Calculated properties

Crystal, Symmetry, Case, Functional, Result, experiment
orthorhombic K2FeO3, "Pbcn, orthorhombic", -, "harmonic phonons (r2SCAN+U, with PBEsol+U's Born charges)", "lowest optical phonon frequency at Γ from r2SCAN+U (negative if imaginary) 50 1/cm; ω_max(Γ) (r2SCAN+U, no LO-TO splitting) 682 1/cm; lowest phonon frequency at cell-doubling wave vectors (r2SCAN+U, negative if imaginary) 18 1/cm; upper limit of the r²SCAN+U phonon spectrum 693 1/cm", -
monoclinic Fe2O3, "C2/m, monoclinic", element: Fe, "harmonic phonons (r2SCAN+U, with PBEsol+U's Born charges)", "lowest optical phonon frequency at Γ from r2SCAN+U (negative if imaginary) 60 1/cm; ω_max(Γ) (r2SCAN+U, no LO-TO splitting) 749 1/cm; lowest phonon frequency at cell-doubling wave vectors (r2SCAN+U, negative if imaginary) 34 1/cm; lowest phonon frequency ω_min in r2SCAN+U (negative if imaginary, otherwise set to 0) 0 1/cm; upper limit of the r²SCAN+U phonon spectrum 756 1/cm; r²SCAN+U mean phonon frequency ⟨ω⟩ 366 1/cm", "Fe2O3 (corundum-type alpha, R-3c): highest zone-centre phonon = 614 cm⁻¹ (powder, Raman)"
CoMoO3(SeO3)·H2O, P-1, -, "harmonic phonons (r2SCAN+U, with PBEsol+U's Born charges)", lowest optical phonon frequency at Γ from r2SCAN+U (negative if imaginary) 78 1/cm; r²SCAN+U mean phonon frequency ⟨ω⟩ 596 1/cm; zero-point energy (r2SCAN+U) 110.7 meV per atom; upper limit of the r²SCAN+U phonon spectrum 3481 1/cm, -
orthorhombic Ba3Mn7O10, "Pmmm, orthorhombic", element: O, "harmonic phonons (r2SCAN+U, with PBEsol+U's Born charges)", "lowest optical phonon frequency at Γ from r2SCAN+U (negative if imaginary) 43 1/cm; ω_max(Γ) (r2SCAN+U, no LO-TO splitting) 560 1/cm; lowest phonon frequency at cell-doubling wave vectors (r2SCAN+U, negative if imaginary) 23 1/cm; lowest phonon frequency ω_min in r2SCAN+U (negative if imaginary, otherwise set to 0) 0 1/cm; upper limit of the r²SCAN+U phonon spectrum 566 1/cm; r²SCAN+U mean phonon frequency ⟨ω⟩ 249 1/cm", -